Calculated properties

| formula | space group | system | functional | remark | result | experiment |
|---|---|---|---|---|---|---|
| ScCrW4 | Cm | at 1.5 GPa | HSE12 | - | calculated band gap 0.00 eV | - |
| monoclinic RhCoNi₂Ag₂ | #8 | - | GGA-PBEsol | - | formation energy 0.23 eV/atom | - |
| Mg3Ga2P4 | C2/c | at 6 GPa | GW (G0W0@HSE06) | - | calculated smallest direct gap 1.825 eV | - |
| tetragonal Rh₇Co | #139 | - | WC | - | density of states within about 0.4 eV of the Fermi level 1.361 states/eV per atom; largest spin moment on one atom 1.724 μB | - |
| hexagonal ordered Si₀.₅Sn₀.₅ | #194 | - | GFN1-xTB (tight binding) | doubtful: it relaxed to a cell whose proportions differ from the given one's by over 8% | volume 18.8 Å³/atom | - |
| Ba2In5Al3 | P-4m2 | - | LAK | - | calculated band gap 0.00 eV | - |
| tetragonal Rb₂NaNbO₄ | #121 | - | HSE | - | calculated band gap 4.70 eV | - |
| monoclinic Sr₂Ag₂ZrSe₄S | #8 | - | SevenNet-0 (machine-learned potential) | - | formation energy -1.26 eV/atom | - |
| orthorhombic Al₇N₃P₃As | #44 | - | r²SCAN | - | density 3.021 g/cm³; mean distance to the nearest neighbour 2.132 Å; lattice constant a 3.589 Å; lattice constant b 3.590 Å; lattice constant c 34.02 Å; mean distance from the Al site to its first shell of neighbours 2.168 Å | - |
| WMoRuCo5 | C2 | -0.8% uniaxial strain along [010] | GGA-PBEsol | - | volume 11.6 Å³/atom | - |
| trigonal Ge₃S₂Te₄ | #156 | pressure: 4 GPa | r²SCAN+rVV10 | - | change in volume -9.559 % | - |
| triclinic AgMnO₂ | #2 | - | HSE | - | calculated band gap 2.11 eV | AgMnO2 (C2/m): band gap 1.43 eV (powder, indirect optical transition) |
| C18H16S2 | P21/c | - | HSEsol | doubtful | hole mass (harmonic mean over directions) 2.570 m_e | - |
| monoclinic BiSeI | #11 | (100) biaxial strain, ε = -0.5% | r²SCAN+D3(BJ) | - | calculated band gap 1.64 eV | unstrained BiSeI (Pnma): optical gap 1.28 eV (optical absorption) |
| trigonal RbInBiH | #156 | - | r²SCAN+rVV10 | - | bulk modulus 22 GPa | - |
| rhombohedral MnBr₃ | #148 | AFM, alternating (0001) planes | rev-vdW-DF2 | - | volume 27.0 Å³/atom | - |
| NaSrHgBi | F-43m | - | mTASK | - | mean electron effective mass 0.25 m_e | - |
| triclinic C₁₇H₁₀N₅O₈Se₄ | #2 | fixed C₁₇H₁₀N₅O₈S₄ cell | rVV10 | - | mean distance to the nearest neighbour 1.252 Å; mean distance from the Se site to its 2 nearest neighbours 1.894 Å | - |
| rhombohedral CuSiO₃ | #161 | - | GGA-PBEsol | - | bulk modulus 238 GPa | - |
| B5N3As2 | Cm | +2% biaxial strain in the (001) plane | MACE-MPA-0 (machine-learned potential) | - | volume 9.0 Å³/atom | - |
| chalcopyrite AgGaS2 | I-42d | +1.6% biaxial strain in the (100) plane, other dimensions held | GGA-PBEsol | - | mean electron effective mass 0.13 m_e | - |
| tetragonal AmOCl | #129 | - | GGA-PBEsol | doubtful | density of states within about 0.2 eV of the Fermi level 1.594 states/eV per atom; spin polarisation near the Fermi level 100 % | - |
| monoclinic PbSi₅Se₈ | #12 | - | HSE | - | calculated band gap 0.00 eV | - |
| cubic Xe | #225 | - | LDA (VWN) | - | calculated band gap 5.81 eV | Xe (solid): band gap 9.3 eV (solid, at zero pressure) |